Computed values

compound  symmetry  method  cell volume per atom [Å^3/atom]  observed
NiCuAl3  R3m, #160  r2SCAN+rVV10  13.3  -
ScTi7Mo2Al6  C2, #5  PET-OMAD-S (machine-learned potential)  15.9  -
In2O3  Pbcn, #60  r2SCAN meta-GGA  12.4  In2O3 (R-3c): volume 12.61 Å³/atom (diffraction)
RbKMgSnTe4  I222, #23  SevenNet-l3i5 (machine-learned potential)  36.8  -
HgZn2CdS4  Pm, #6  vdW-DF3-opt1  22.2  -
KZrO3  C2/m  MACE-MPA-0+D3(BJ) (machine-learned potential)  14.8  -
Pt3Zn2  R-3m, #166  MACE-MPA-0 (machine-learned potential)  15.0  -
Ca4AgAu3Pb8  I-42m, #121  DFT (PBEsol)  25.6  -
SrMgCu2Ga2  P-3m1, #164  r2SCAN meta-GGA  19.5  -
RuIr4  I4/m, #87  r2SCAN+rVV10  13.9  -
Rh4Pt5Zn  P4/mmm, #123  PET-OMat-S (machine-learned potential)  14.8  -
Co2Pt2Cu5  Imm2, #44  r2SCAN meta-GGA  12.4  -
Ca2MgPAs  Cmc21  r2SCAN meta-GGA  24.5  -
Li6SnSi2F18  P3, #143  HSE06 hybrid DFT  10.6  -
Ru3RhAl8  C2/m, #12  MACE-MPA-0 (machine-learned potential)  13.8  -
La2Co7PtSi2  C2/m, #12  MACE-MPA-0 (machine-learned potential)  14.8  -